Simulation summary

crystal	symmetry	system	experiment	method	remark	result
Cd2ZnCl6	C2/m	+0.8% biaxial strain in the (010) plane	-	optB86b-vdW	-	electron effective mass m* 0.37 m₀
rhombohedral AlGa3InP5	R3m	-	-	GGA-PBE	-	electron effective mass m* 0.12 m₀
ZnCdCu2F8	Cccm	-	-	GGA-PBE	-	E_f -1.83 eV per atom
β-Sb2Te3	-	-	Sb2Te3 (R-3m): volume = 31.24 Å³/atom (diffraction)	SevenNet-0+D3(BJ) (machine-learned potential)	-	volume 30.6 Å³/atom
triclinic In2AgRbBr8	P-1	-	-	r²SCAN	-	maximum first-shell In–neighbour separation r_max 2.826 angstrom
CsCl-type OsZr	-	-	-	AM05	-	DOS within ~0.2 eV of EF 0.202 states/eV per atom; avg. Fermi velocity vF 9.461 10⁵ m/s
rhombohedral FeNi3	R-3m	-2% uniaxial deformation along [11-20]	-	EAM (force field)	-	strain energy Es 2.835 meV/atom; stress along the uniaxial loading direction (positive for tension) -4.514 GPa
tetragonal TiHf2Ba3O9	P4/mmm	-	-	GGA-PBEsol	-	volume 13.9 Å³/atom
NaAgClBr	R3m	-	-	GGA-PBEsol	without LO-TO splitting	highest Γ-point phonon frequency 168 cm⁻¹
Nb2W	Fmmm	-	-	GGA-PBEsol	-	unit-cell parameter a 3.211 angstrom; b-axis length 4.560 angstrom; cell length c 13.74 angstrom; mass per unit volume 12.20 g/cc; ⟨dNN⟩ 2.760 angstrom
rhombohedral NbSi6C7	R3m	same cell size and shape as GeSi6C7	-	r2SCAN+rVV10	-	DOS within ~0.4 eV of EF 0.152 states/eV per atom
tetragonal PbSi	I-4m2	-	-	PET-OMAD-S (machine-learned potential)	-	E_f 0.50 eV per atom
Y2Re4GaGeC2	Amm2	-	-	SCAN	-	DOS within ~0.2 eV of EF 0.381 states/eV per atom
monoclinic Al2InScN4	Pm	uniaxially strained by +3.6% along [010], zero transverse strain	-	GGA-PBE	-	electron effective mass m* 0.24 m₀
double perovskite WMgSr2O6	I4/m	biaxially strained by -1% in the (001) plane	unstrained WMgSr2O6 (I4/m): highest zone-centre phonon = 857 cm⁻¹ (powder, Raman)	r²SCAN	without LO-TO splitting	highest Γ-point phonon frequency 861 cm⁻¹
trigonal Hg2SSe	P3m1	-	-	DFT-LDA	-	bulk modulus B 60 GPa
trigonal ZnHgCdTe3	P3m1	uniaxially strained by +1.6% along [11-20], zero transverse strain	-	PET-OMAD-S (machine-learned potential)	-	strain energy Es 1.659 meV/atom; stress along the uniaxial loading direction (positive for tension) 1.024 GPa
rhombohedral BiNbLi2O6	R-3	biaxially strained by +3% in the (0001) plane	-	GGA-PBE	-	unit-cell parameter a 5.425 angstrom; cell length c 14.06 angstrom; mass per unit volume 5.724 g/cc; ⟨dNN⟩ 2.021 angstrom; shortest O–X distance (X in the first shell) 2.005 angstrom; maximum first-shell O–neighbour separation r_max 2.156 angstrom
trigonal Zn2SeTe	P3m1	biaxially strained by -1% in the (10-10) plane	-	DFT-LDA	doubtful: the gap is so narrow that the bands may be inverted	hole eff. mass (directional harmonic avg.) 0.149 m₀
1T-MoS2	-	-	-	non-SCC DFTB+LJ (tight binding)	-	DOS within ~0.2 eV of EF 0.393 states/eV per atom; avg. Fermi velocity vF 4.782 10⁵ m/s
orthorhombic Hf2ZrPb3O9	Cmmm	-	-	HSE	-	theoretical minimum direct band gap 3.502 eV
monoclinic SnGe3Te4	Pm	-	-	rev-vdW-DF2	-	mean bond length between the Te site and its 3 nearest neighbours 2.863 angstrom
NiAs-type SnAu	-	+2% uniaxial deformation along [11-20]	-	GGA-PBEsol	-	DOS within ~0.2 eV of EF 0.326 states/eV per atom; avg. Fermi velocity vF 11.30 10⁵ m/s; stress along the uniaxial loading direction (positive for tension) 0.656 GPa
orthorhombic TiSiO4	Fmmm	at 6 gigapascals	-	WC	-	theoretical bandgap energy 3.39 eV
sinoite (Si2N2O)	-	-	-	GGA-PBE	-	theoretical bandgap energy 4.92 eV
rhombohedral Co3LaB4O12	R32	-	-	LDA+U	-	volume 8.9 Å³/atom
Zr2TiS6	-	nanosheet, uniaxial ΔL/L0 = -2.4% along the in-plane direction orthogonal to a shortest lattice vector	-	GGA-PBEsol	-	theoretical bandgap energy 0.38 eV
TiWO4	Cmmm	-2.4% biaxial strain in the (001) plane	-	GGA-PBE	doubtful	strain energy Es 16.25 meV/atom
rhombohedral PdCo	R-3m	-	PdCo (alloy, Fm-3m): saturation moment per atom = 1.165 μB (magnetic induction)	WC	-	magnetic moment per atom 1.08 μB/atom
orthorhombic GaLiAsCl	I212121	biaxially strained by -2% in the (010) plane	-	PET-MAD-S 1.6+D3(BJ) (machine-learned potential)	-	strain energy Es 2.924 meV/atom; average in-plane stress (tensile positive) -1.103 GPa
HgZnSSe	R3m	-	-	GGA-PBE	doubtful	arithmetic mean of the Voigt and Reuss shear moduli 18.76 GPa; polycrystalline Young's modulus (Hill) 50.21 GPa; C11 75.23 GPa; C12 35.83 GPa; C13 36.60 GPa; C33 102.4 GPa
orthorhombic Pb6C5Ge	Pmm2	-	-	GGA-PBE	-	DOS within ~0.4 eV of EF 0.103 states/eV per atom